zinc-blende CdSe (F-43m) by HSE => calculated least direct gap 1.47 eV, density 5.48 g/cm³, energy above competing phases -432 meV/atom; vs measured: band gap = 1.7 eV (sphalerite, 300 K, direct), density = 5.66 g/cm³ (zinc blende)
MnPdF6 (R-3) by HSE => calculated least direct gap 3.48 eV
CaAl2O4 (monocalcium aluminate) (P2_1/m, no. 11) by HSE => calculated least direct gap 6.95 eV
zinc blende cadmium sulfide by HSE06+D3 => calculated least direct gap 2.19 eV, density 4.89 g/cm³, energy above competing phases -378 meV/atom; vs measured: band gap = 2.4 eV (sphalerite), density = 4.82 g/cm³ (cubic)
Gd3SbO3 (C2/m) by HSE => calculated least direct gap 1.21 eV
InS (indium monosulfide) (Pnnm, no. 58) by r²SCAN => calculated least direct gap 2.12 eV; vs measured: smallest direct gap = 2.58 eV (orthorhombic, single crystal, 10 K, optical absorption)
In2SbP (I-42d, no. 122) by HSE => calculated least direct gap 0.68 eV
MoV3O6 (R3, no. 146) by HSE => calculated least direct gap 1.80 eV, density 5.50 g/cm³, energy above competing phases 23 meV/atom